First-principles data

| formula | space group | system | functional | volume [Å³ per atom] | observed |
|---|---|---|---|---|---|
| LiSbCl2I2 | #156 | at 3 GPa | PBE+D3(BJ) | 24.5 | - |
| ordered Sn0.5Ge0.25Si0.25 | #115 | -1% [110] uniaxial strain | GFN1-xTB (tight binding) | 27.9 | - |
| PbSiGe6 | #38 | +1.6% [010] uniaxial strain | PET-OMat-S (machine-learned potential) | 25.9 | - |
| intermetallic Ni3Sn4 | #12 | - | r2SCAN meta-GGA | 17.7 | volume 17.86 Å³/atom (diffraction) |
| intermetallic Zr2Ag | #139 | - | r2SCAN meta-GGA | 21.3 | volume 21.08 Å³/atom (diffraction) |
| cadmium manganese telluride CdMnTe2 | #65 | biaxially strained by +2% in the (100) plane | CHGNet 0.3.0 (machine-learned potential) | 27.4 | - |
| gallium aluminum antimonide Ga2AlSb3 | #44 | - | DFT (PBE) | 30.1 | - |
| niobium phosphide NbP | #187 | - | DFT (PBE) | 16.0 | - |
| AgNS2 | #44 | at 2 GPa | PBE+D3(BJ) | 16.4 | - |
| cesium silver sulfide CsAg3S2 | #12 | - | PBEsol+D3(BJ) | 22.0 | volume 24.09 Å³/atom (diffraction) |
| zirconium nitride ZrN | #194 | - | CHGNet 0.3.0 (machine-learned potential) | 12.2 | ZrN (Fm-3m): volume 11.99 Å³/atom (diffraction) |
| ordered GeS1.5Se0.5 | #156 | - | rVV10 | 21.0 | - |